Simulation summary

alpha-Si$_{3}$N$_{4}$ (space group P31c) was studied in PW91 (remark: doubtful: it includes the strain energy of another functional's geometry), where its E$_{f}$ equals -1.13 eV per atom. In experiments on it, the formation enthalpy is -828.9 kJ/mol, or -1.227 eV/atom (α).
Within PET-MAD-S 1.6 (machine-learned potential), a hexagonal Al$_{4}$P$_{2}$S$_{3}$(11$\bar{2}$0) slab (space group P$\bar{6}$m2) (11.3 Å thick film) is found to have a γ$_{surf}$ of 0.66 J m⁻².
a clinopyroxene MgGeO$_{3}$(001) slab (space group C2/c) (7.6 Å thick film) was studied in DFT-LDA (remark: doubtful: the cells may differ in a second way, such as a distortion that only some of them made, so their differences needn't come from the stated change), where its IP equals 6.71 eV.
Within DFT (PBEsol), the (11-20) surface of PbSnSTe (space group R3m) (8.6 Å film) is found to have an E$_{vac}$ − E$_{CBM}$ of 3.73 eV.
Within DFT (PBE), a wurtzite GaAs(10$\bar{1}$0) slab (10.5 Å thick film) is found to have an IP of 4.90 eV. In the lab, GaAs (phase not stated) shows an ionisation energy of 5.47 eV (photothreshold).
Within r2SCAN meta-GGA, a (001)-oriented surface of periclase (MgO) (8.4 Å thick film) is found to have an IP of 5.45 eV. Experimentally, MgO (Fm-3m) has an ionisation energy of 6.7 eV (MIES).
a monoclinic WHfO$_{4}$(001) slab (space group P2$_{1}$/c) (7.7 Å thick film) was studied in PET-OMat-S (machine-learned potential), where its γ$_{surf}$ equals 1.48 J m⁻².
a monoclinic TiZrO$_{4}$(100) slab (space group C2/m) (10.1 Å thick film) was studied in HSE06 hybrid DFT, where its computed direct band gap equals 3.596 eV. When bulk TiZrO4 (alloy, Pbcn) is measured, the band gap is 3.65 eV (diffuse reflectance at room temperature).